| crystal | space group | case | theory | remark | result | expt. |
|---|---|---|---|---|---|---|
| PtHgF6 | R-3 | -1.6% uniaxial strain along [0001] | SevenNet-0 (machine-learned potential) | - | energy relative to the unstrained structure 0.279 meV atom⁻¹; applied uniaxial stress (σ > 0 for tension) -0.349 GPa | - |
| Sr2HgPBi | P21/m, monoclinic | - | PBEsol | - | polycrystalline shear modulus in the Voigt-Reuss-Hill approximation 16.42 GPa; Hill Young's modulus E_H 41.90 GPa; Poisson's ratio from the Hill-averaged bulk and shear moduli 0.276; speed of sound (longitudinal, polycrystalline) 2.869 km/s; aggregate shear-wave velocity V_S 1.595 km/s; θ_D from elastic constants 167.1 K | - |
| SnNbTe4 | - | nanosheet | PBEsol | - | work function 5.03 eV | - |
| Ni6InO8 | Fm-3m | - | PBEsol | - | net magnetic moment μ 0.04 μB per atom | - |
| PtTaF6 | C2/m | - | LDA | - | density of electronic states g(E) within roughly 0.2 eV on either side of the Fermi level 0.464 states/eV per atom | - |
| Al3InN3Sb | Cm, monoclinic | - | PBEsol | - | density of electronic states g(E) within roughly 0.2 eV on either side of the Fermi level 0.214 states/eV per atom | - |
| Co3W | P4/mmm, tetragonal | - | MGGAC | - | density of electronic states g(E) within roughly 0.2 eV on either side of the Fermi level 0.680 states/eV per atom; spin polarisation in the vicinity of the Fermi level -27.69 %; max. atomic spin moment m_s 1.910 Bohr magnetons | - |
| NbSi2O6 | P-31m, trigonal | in the NbGe2O6 lattice | WC | - | calculated band gap 0.00 eV | - |
| PuS | Pm-3m, cubic | - | PBEsol | - | atomic volume 19.2 A^3/atom | PuS (Fm-3m): volume 21.21 Å³/atom (diffraction) |
| Fe4Co6Pd5Pt | P-1 | - | PBEsol | doubtful: the cells may differ in a second way, such as a distortion that only some of them made, so their differences needn't come from the stated change | density of electronic states g(E) within roughly 0.4 eV on either side of the Fermi level 1.062 states/eV per atom; spin polarisation in the vicinity of the Fermi level -63.44 %; max. atomic spin moment m_s 2.791 Bohr magnetons | - |
| ordered In0.75Ga0.25Sb | R-3m, rhombohedral | - | MACE-MPA-0 (machine-learned potential) | without LO-TO splitting | maximum zone-center phonon frequency (no LO-TO splitting) 107 cm-1 | - |
| NiV3N | Pm-3m, cubic | - | PBEsol | - | mass density 6.670 g/cm3; average nearest-neighbor distance 2.073 Å; a 3.829 Å; avg. NN distance at the Ni site (12 neighbors) 2.708 Å | - |
| Au4Ge | I4/m, tetragonal | - | BEEF-vdW | - | calculated band gap 0.00 eV | - |
| MnCu3Fe6Al6 | C2 | +0.5% biaxial strain in the (010) plane | PET-OMat-S (machine-learned potential) | - | energy relative to the unstrained structure 0.584 meV atom⁻¹; mean in-plane stress σ_∥ (positive = tensile) 1.492 GPa | - |
| Al3P2Sb | Immm, orthorhombic | - | PBEsol | - | ΔE_f -0.21 eV atom⁻¹ | - |
| NiPd5Co6 | Immm, orthorhombic | - | r²SCAN | - | density of electronic states g(E) within roughly 0.4 eV on either side of the Fermi level 0.807 states/eV per atom; spin polarisation in the vicinity of the Fermi level -67.07 %; max. atomic spin moment m_s 2.154 Bohr magnetons | - |